compound & symmetry & case & experimental value & method & remark & result \\
\hline
Ca2ZnSn & P4/mmm & - & - & DFT (PBEsol) & - & average volume per atom 25.5 Å³/atom \\
HfNbTiN$_{3}$ & P312 & - & - & BEEF-vdW & - & average volume per atom 11.1 Å³/atom \\
Si2Ge3C & Imm2 & -0.5% biaxial strain in the (001) plane & - & DFT (PBEsol) & - & DOS within ~0.2 eV of E$_{F}$ 0.051 states/eV per atom; elastic strain energy 0.509 meV per atom; average in-plane stress (σ$_{xx}$ + σ$_{yy}$)/2 (tensile > 0) -0.907 GPa \\
Ni$_{2}$B & I4/mcm & biaxially strained by +2% in the (001) plane & - & HSE06 hybrid DFT & without LO-TO splitting & highest-frequency Γ mode without LO–TO splitting 424 cm-1 \\
BaAu$_{2}$P$_{4}$ & Fddd & - & - & evGW0@r²SCAN & doubtful: the k-points may have missed a band edge, or a crossing of bands & calculated E$_{gap}$ 0.77 eV \\
PtS$_{2}$ & P6$_{3}$mc & - & PtS2 (P-3m1): formation enthalpy -0.3804 eV/atom (298 K) & r²SCAN+rVV10 & doubtful: it includes the strain energy of another functional's geometry & formation energy per atom -0.51 eV/atom \\
InAs & Cmc2$_{1}$ & - & InAs (F-43m): volume 27.79 Å³/atom (diffraction) & PET-OMat-S (machine-learned potential) & - & average volume per atom 29.7 Å³/atom \\
Ge$_{7}$S$_{2}$Se$_{2}$Te$_{3}$ & R-3m & - & - & PET-OMat-S (machine-learned potential) & - & lowest q = 0 optical phonon frequency ν$_{opt}$ (minus sign if imaginary) -122.3 cm-1 \\
In$_{2}$GaAl$_{2}$As$_{5}$ & I-4m2 & - & - & r2SCAN meta-GGA & doubtful & static dielectric constant κ 12.8 \\
AlLa$_{2}$Y & P4mm & - & - & DFT (PBEsol) & - & average volume per atom 28.7 Å³/atom \\
BaMnFeP$_{2}$ & I-4m2 & - & - & HSE06 hybrid DFT & doubtful: the cells may be in different spin or electronic states, so their differences needn't come from the stated change & DOS within ~0.4 eV of E$_{F}$ 0.290 states/eV per atom; highest zone-center phonon frequency of the computed cell 299.5 cm-1 \\
Mg3CdAs8 & C222 & - & - & r2SCAN meta-GGA & - & Mg–neighbour distance averaged over the 4 closest atoms 2.671 angstrom \\
CaMgGa$_{3}$ & I-4m2 & - & - & DFT (PBEsol) & - & stiffness matrix element C33 122.1 GPa; stiffness matrix element C44 41.88 GPa; ħω_p (directional average) 4.721 eV; intraband plasma energy for polarisation parallel to the basal plane 5.161 eV; intraband plasma frequency ω$_{p}$ (E ∥ c) 3.686 eV; ρ × λ (directional average) 19.31 10⁻¹⁶ Ω m² \\
K$_{5}$PS & P4/mmm & - & - & BEEF-vdW & - & formation energy per atom -0.59 eV/atom \\
PtCd$_{2}$ & Fm-3m & - & - & SCAN & - & formation energy per atom -0.31 eV/atom \\
NiAs-type MgTe & P63/mmc & -3% biaxial strain in the (11-20) plane & unstrained MgTe (phase not stated): band gap 3.5 eV (approximate) & HSE06 hybrid DFT & - & calculated E$_{gap}$ 1.34 eV \\